* PtHg4 in Im-3m: PBEsol mean atomic volume 24.1 Å^3/atom; vs measured: volume 23.67 Å³/atom (diffraction)